| compound | space group | case | theory | theoretical E$_g$ [eV] | experiment |
|---|---|---|---|---|---|
| LBO (lithium triborate) | - | - | DD-r2SCANH | 10.78 | band gap 7.75 eV (298 K, direct) |
| Li4Ni5Al9 | P-3m1 | - | GGA-PBEsol | 0.00 | - |
| hexagonal WMoSe$_2$S$_2$ | P-6m2, hexagonal | - | HSE | 0.88 | WMoSe2S2 (alloy, P63/mmc): optical gap 1.74 eV (nanostructure, UV-Vis absorbance) |
| monoclinic KSbBr$_2$Cl$_2$ | P2/c, monoclinic | - | an optimally tuned hybrid with spin-orbit coupling | 4.45 | - |
| orthorhombic NbRuAs | Ima2, orthorhombic | - | r²SCAN | 0.00 | - |
| GaC2N3 | Cmcm | - | optB86b-vdW | 2.02 | - |
| orthorhombic silver sulfate | Fddd, orthorhombic | - | r²SCAN | 1.69 | optical gap 3.86 eV (at room temperature, by diffuse reflectance, on a polycrystalline sample) |
| rhombohedral Na$_4$SrP$_2$ | R-3m, rhombohedral | - | G0W0 with spin-orbit coupling | 1.99 | - |
| monoclinic GaTeI | P2$_1$/c, monoclinic | - | G0W0 with spin-orbit coupling | 2.39 | - |
| monoclinic K$_2$PbGeI$_6$ | Pc, monoclinic | - | r²SCAN | 2.21 | - |
| tetragonal calcium selenate (CaSeO$_4$) | I4$_1$/a, tetragonal | - | HSE | 5.78 | - |
| chalcopyrite ZnSnAs2 | I-42d | start: r²SCAN | GW (G0W0@r2SCAN) | 0.69 | band gap 0.7 eV (polycrystal, thermal gap from Arrhenius slope of high-temperature conductivity) |
| triclinic K$_{22}$Si$_{10}$O$_{21}$ | P1, triclinic | - | HSE | 2.23 | - |
| hexagonal AcZn$_3$N$_3$ | P6$_3$/m, hexagonal | - | DD-RSH-CAM with spin-orbit coupling | 1.78 | - |
| rhombohedral K$_3$SbSe$_3$S | R3c, rhombohedral | - | r2SCAN+rVV10 | 1.92 | - |
| trigonal MgAs$_2$O$_6$ | P-31m, trigonal | - | DD-r2SCANH with spin-orbit coupling | 6.86 | - |